First-principles data

CoO (cobalt monoxide) (space group P4_2/mnm)
functional: r2SCAN+U+rVV10
theoretical direct band gap: 1.12 eV

HfNbF3 (hafnium niobium fluoride) (space group Pmmm)
functional: r2SCAN
formation enthalpy: -2.05 eV per atom

U2Pt2Sn intermetallic (space group P4_2/mnm)
functional: r2SCAN
formation enthalpy: -0.83 eV per atom

Ba2BeWO6 (barium beryllium tungsten oxide) (space group R3m)
functional: PBE0
mean atomic volume: 14.1 Å3/atom

Ag3PO4 (space group C2)
functional: r2SCAN
D_calc: 6.25 g/cm³
cohesive energy (E_coh): 4.13 eV per atom
experiment: Ag3PO4 (cubic, P-43n): density 6.37 g/cm³ (298 K)

K2S (dipotassium sulfide) (space group P6_3/mmc)
functional: HSEsol
mean atomic volume: 27.6 Å3/atom
experiment: K2S (Fm-3m): volume 33.65 Å³/atom (diffraction)

BiSeCl (bismuth selenide chloride) (space group Pnma)
functional: r2SCAN+rVV10
formation enthalpy: -0.82 eV per atom

YRuP (space group P4/nmm)
functional: r2SCAN
mean atomic volume: 18.0 Å3/atom

LuRhPb intermetallic (space group P-62m), no spin
functional: r2SCAN
bulk elastic modulus: 112 GPa

EuK4Si2Te6 (space group R3)
functional: PBE
site magnetic moment (max.): 6.87 μ_B
μ0M: 0.17 T
FM stabilisation energy against the most favourable competing order: 0.0 meV per magnetic atom

orthorhombic O3SrTc
functional: PBE
D_calc: 6.18 g/cm³
energy relative to competing phases: -30 meV/atom
cohesive energy (E_coh): 5.69 eV per atom

Li2Pt(OH)6 (lithium hexahydroxyplatinate) (space group P312)
functional: HSE06
theoretical direct band gap: 4.05 eV

Ni7O8 (nickel oxide) (space group Cmmm)
functional: r2SCAN+U
theoretical direct band gap: 1.02 eV

Fe3MnN5Si (space group Cc)
functional: r2SCAN
formation enthalpy: -0.46 eV per atom

B3Li5Mg2N6 (space group P3m1)
functional: HSE06
theoretical band gap: 3.44 eV

RbAuS (rubidium gold sulfide) (space group P2_1/m)
functional: r2SCAN+rVV10
modulus of rigidity (G): 6 GPa
Young's modulus (Y): 15 GPa

LiCrMo2O8 (space group P1)
functional: r2SCAN+U
formation enthalpy: -2.10 eV per atom

Mg3Ag intermetallic (space group Pm-3m)
functional: r2SCAN
D_calc: 3.79 g/cm³
cohesive energy (E_coh): 2.08 eV per atom
density of states at the Fermi level: 0.33 per eV per atom

Zr4Pt3Be2Si3 (space group Pm)
functional: r2SCAN
theoretical band gap: 0.00 eV

MnPd2F6 (space group R3), element: Pd
functional: r2SCAN+U+V (U and V by linear response)
band gap calculated with r²SCAN+U+V: 4.13 eV

SmZn intermetallic (space group Pm-3m)
functional: PBE
remark: 4f moments left out
total magnetic moment per atom: 0.00 μB per atom
experiment: saturation moment per atom 0.0275 μB (spontaneous magnetization, magnetic measurements)

O5TeW (space group Pc)
functional: r2SCAN
formation enthalpy: -1.66 eV per atom

Cs2Cr3S4 (cesium chromium sulfide) (space group Cm)
functional: r2SCAN
total magnetic moment per atom: 0.00 μB per atom

Pb3HgBr6 (lead mercury bromide) (space group P2_1/m)
functional: r2SCAN+rVV10
D_calc: 6.93 g/cm³
cohesive energy (E_coh): 2.80 eV per atom